When h-YMnO3 in P6_3cm is calculated with r2SCAN, the cohesive energy is 6.20 eV per atom.
As measured, YIr2 (Fd-3m) has a volume of 17.58 Å³/atom (diffraction). When C15 YIr2 in Fd-3m is calculated with LAK, the volume is 18.4 Å³ per atom.
When BaZnF4 in Cmc2_1 is calculated with optB86b-vdW, Reuss's bound, as under hydrostatic pressure, the bulk modulus is 55 GPa.
When alpha-BaZn2As2 in Pnma (r2SCAN-optimized structure) is calculated with r2SCAN0, the calculated least direct gap is 1.59 eV.
We ran vdW-DF2 on α-MnS (remark: in its own antiferromagnetic order) and found that its net moment is 0.00 μB per atom.
Experiment gives GdAgGe (P-62m) a = 7.165, c = 4.234 Å (diffraction). We ran BLYP on GdAgGe in P-62m and found that its lattice constant a is 7.423 Å and its lattice constant c is 4.311 Å.
Experimentally, BaMgF4 (Cmc21) has a bulk modulus of 60.65 GPa (orthorhombic, 293 K, adiabatic, Hill average of single-crystal constants, ultrasonic pulse). We ran vdW-DF2, Reuss's bound, as under hydrostatic pressure on BaMgF4 in Cmc2_1 and found that its bulk modulus is 55 GPa.
When GdAs in Fm-3m is calculated with vdW-DF2, the calculated least direct gap is 0.58 eV.
Experiment gives Cd3As2 (I41/acd) a volume of 25.36 Å³/atom (100 K, diffraction). We ran rev-vdW-DF2 on alpha-Cd3As2 in I4_1/acd and found that its volume is 26.1 Å³ per atom.
When monazite EuPO4 is calculated with revPBE+D3, the spin moment of Eu is 6.07 μB.
In the lab, CoP3 (Im-3) shows a volume of 14.33 Å³/atom (diffraction). We ran B3LYP on skutterudite CoP3 and found that its volume is 14.8 Å³ per atom.
Experiment gives KH3Se2O6 (Pbcn) an optical gap of 4.9 eV (single crystal, 298 K, approximate value, optical absorption edge). We ran HSE06+D3 on KH3Se2O6 in Pbcn and found that its calculated band gap is 6.28 eV.
When NaH3Se2O6 (P21/c) is measured, the optical gap is 4.95 eV (α, single crystal, 293 K, optical absorption edge). We ran G₀W₀@r2SCAN on NaH3Se2O6 in P21/c (on the r2SCAN structure) and found that its calculated band gap is 7.34 eV.
We ran r2SCAN+D4 on hexagonal CuS (remark: the same as without the splitting, since it is a metal in r²SCAN+D4) and found that its highest phonon at Γ with LO-TO splitting is 458 cm⁻¹.
When TlInP2Se6 in P-1 is calculated with r2SCAN+rVV10, the calculated band gap is 1.77 eV.
When Mn2B (I4/mcm) is measured, the formation enthalpy is -91.6 kJ/mol (tetragonal, 298 K). We ran optB88-vdW on tetragonal Mn2B in I4/mcm and found that its energy of formation is -0.39 eV per atom.